formula; space group; system; theory; remark; highest-frequency Γ mode without LO–TO splitting [1/cm]; measured
NaO3Cl; P21/m; -; PBEsol; without LO-TO splitting; 957; NaO3Cl (P213): highest zone-centre phonon 984 cm⁻¹ (Raman)
cubic Li2IrGa; F-43m; -; SevenNet-l3i5 (machine-learned potential); without LO-TO splitting; 420; -
trigonal GaAlCO; P3m1; +3.6% uniaxial strain along [0001], other dimensions held; MACE-MPA-0 (machine-learned potential); "doubtful: it relaxed to a cell whose proportions differ from the given one's by over 8%; without LO-TO splitting"; 642; -
SiO2; P6322; at 6 GPa; PBEsol+D3(BJ); without LO-TO splitting; 1327; SiO2 (rutile (stishovite), P42/mnm) at ambient pressure: highest zone-centre phonon 967 cm⁻¹ (Raman scattering)